DFT results

Task: estimate the HSEsol result for the point defect Te_I (next to 2 Ca and 1 Sr) in a sheet of CaSr2I6 (1 in 18).
Answer: calculated widest DOS gap near the Fermi level EF 2.665 eV, calculated gap between the highest occupied and lowest unoccupied levels 1.643 eV, total spin moment per cell 1 μ_B and highest spin moment of any atom 0.596 μ_B

Q: What does r2SCAN+rVV10 give for a neutral In vacancy (site 1 of 3) in In3Ga5As8 (Pm) (32-atom cell)?
A: The calculated widest DOS gap near the Fermi level EF is 0.366 eV and the calculated gap between the highest occupied and lowest unoccupied levels is 0.000 eV.

Task: estimate the rev-vdW-DF2 result for the point defect As_In[0] (next to 3 As and 1 P) in trigonal Al2InPAs2 (No. 156) (48-atom cell).
Answer: calculated widest DOS gap near the Fermi level EF 0.543 eV and calculated gap between the highest occupied and lowest unoccupied levels 0.543 eV

Task: estimate the HSE06+D3(BJ) result for the point defect Ag_Pb in alpha-PbO (6.25% Ag).
Answer: calculated widest DOS gap near the Fermi level EF 1.595 eV, calculated gap between the highest occupied and lowest unoccupied levels 1.595 eV, total spin moment per cell 1 μ_B and highest spin moment of any atom 0.431 μ_B
In the lab, undoped PbO (litharge (α, tetragonal), P4/nmm) shows a band gap of 1.9 eV.

Q: What does DFT-PBEsol give for Cd substituting for Li in LiScHf2O6 (R3) (1 in 4)?
A: The calculated widest DOS gap near the Fermi level EF is 4.273 eV and the calculated gap between the highest occupied and lowest unoccupied levels is 0.000 eV.

Task: estimate the HSE12s result for orthorhombic CuSiO3 (No. 51) (remark: not the ground state; doubtful).
Answer: calculated widest DOS gap near the Fermi level EF 5.323 eV
In the lab, CuSiO3 (dehydrated dioptase, R-3) shows a band gap of 3.52 eV (powder, 300 K, UV-VIS reflectance).

Q: What does PBE0 give for orthorhombic K2P3 (No. 69)?
A: The calculated widest DOS gap near the Fermi level EF is 2.005 eV and the calculated gap between the highest occupied and lowest unoccupied levels is 2.005 eV.

Q: What does DFT (LDA) give for HHgOF (P212121)?
A: The calculated widest DOS gap near the Fermi level EF is 1.239 eV and the calculated gap between the highest occupied and lowest unoccupied levels is 1.239 eV.

Task: estimate the DD-r2SCANH result for Ni substituting for Mg in chalcopyrite MgSiP2 (I-42d) (1 in 8).
Answer: calculated widest DOS gap near the Fermi level EF 1.185 eV and calculated gap between the highest occupied and lowest unoccupied levels 1.185 eV
Experiment gives undoped MgSiP2 (chalcopyrite, I-42d) a band gap of 2.34 eV (UV-vis-NIR transmittance).

Q: What does DFT-r2SCAN give for the point defect V_O[0] (site 2 of 5) in monoclinic ScBaNaSi2O7 (No. 11) (24-atom cell)?
A: The calculated widest DOS gap near the Fermi level EF is 3.206 eV and the calculated gap between the highest occupied and lowest unoccupied levels is 3.206 eV.

Q: What does DFT-HSE06 give for the point defect Te_Se (site 2 of 3) in orthorhombic Zn6SSe5 (No. 25) (1 in 10)?
A: The calculated widest DOS gap near the Fermi level EF is 2.184 eV and the calculated gap between the highest occupied and lowest unoccupied levels is 2.184 eV.

Q: What does DFT-PBEsol give for the point defect Ca_Sc in monoclinic wolframite NbScO4 (1 in 4)?
A: The calculated widest DOS gap near the Fermi level EF is 3.575 eV and the calculated gap between the highest occupied and lowest unoccupied levels is 0.000 eV.
In experiments on undoped NbScO4 (monoclinic wolframite-type, P2/c), the band gap is 4.8 eV (powder, UV-vis diffuse reflectance).

Task: estimate the GW (G0W0 from r2SCAN) result for tetragonal SnCs2Cl4Br2 (No. 139) (remark: doubtful).
Answer: calculated widest DOS gap near the Fermi level EF 4.689 eV

Task: estimate the r2SCAN+rVV10 result for the point defect V_Cd[0] in rhombohedral Zn4CdMgS6 (No. 146) (48-atom cell).
Answer: calculated widest DOS gap near the Fermi level EF 2.523 eV and calculated gap between the highest occupied and lowest unoccupied levels 0.000 eV

Q: What does DFT-PBEsol give for the point defect Si_C (next to 1 H) in monoclinic ZnC4H2O4 (No. 15) (1 in 16)?
A: The calculated widest DOS gap near the Fermi level EF is 2.019 eV and the calculated gap between the highest occupied and lowest unoccupied levels is 2.019 eV.

Task: estimate the DD-PBE0 result for the point defect V_Y[0] (site 2 of 2) in tetragonal ordered YIn1.5Al1.5N4 (No. 81) (32-atom cell) (remark: doubtful).
Answer: calculated widest DOS gap near the Fermi level EF 0.633 eV

Q: What does DFT-PBEsol give for the point defect Li_i[0] in monoclinic Ge3As2P (No. 12) (36-atom cell)?
A: The calculated widest DOS gap near the Fermi level EF is 0.385 eV and the calculated gap between the highest occupied and lowest unoccupied levels is 0.000 eV.

Task: estimate the DFT-HSE06 result for the point defect S_As (site 3 of 5) in monoclinic Al4In2PAs5 (No. 8) (1 in 15).
Answer: calculated widest DOS gap near the Fermi level EF 1.815 eV and calculated gap between the highest occupied and lowest unoccupied levels 0.000 eV

Task: estimate the DFT-r2SCAN result for tetragonal TiHfN2O (No. 107).
Answer: calculated widest DOS gap near the Fermi level EF 1.402 eV and calculated gap between the highest occupied and lowest unoccupied levels 1.402 eV

Task: estimate the DFT-HSE06 result for LaAlO3 (Imma).
Answer: calculated widest DOS gap near the Fermi level EF 5.220 eV and calculated gap between the highest occupied and lowest unoccupied levels 5.220 eV
Experimentally, LaAlO3 (perovskite) has a band gap of 5.6 eV (d-state bandgap).

Q: What does HSE06+D3 give for trigonal La2H2Cl3I (No. 156)?
A: The calculated widest DOS gap near the Fermi level EF is 4.598 eV and the calculated gap between the highest occupied and lowest unoccupied levels is 4.598 eV.

Q: What does DFT-HSE06 give for the point defect S_C in rhombohedral graphite (C) (No. 166) (1 in 50)?
A: The calculated widest DOS gap near the Fermi level EF is 0.568 eV and the calculated gap between the highest occupied and lowest unoccupied levels is 0.568 eV.
Measurements on undoped C (phase not stated) find a band gap of 5.2 eV.

Q: What does PBE0-1/3 give for the point defect Cu_Zn in paraelectric alpha-ZnK2Br4 (12.5% Cu) (remark: doubtful)?
A: The calculated widest DOS gap near the Fermi level EF is 3.651 eV.

Task: estimate the PBE0 result for the point defect Li_Mg (6-fold site) in orthorhombic PdMg2O4 (No. 74) (1 in 16).
Answer: calculated widest DOS gap near the Fermi level EF 1.868 eV, calculated gap between the highest occupied and lowest unoccupied levels 0.855 eV, total spin moment per cell 1 μ_B and highest spin moment of any atom 0.200 μ_B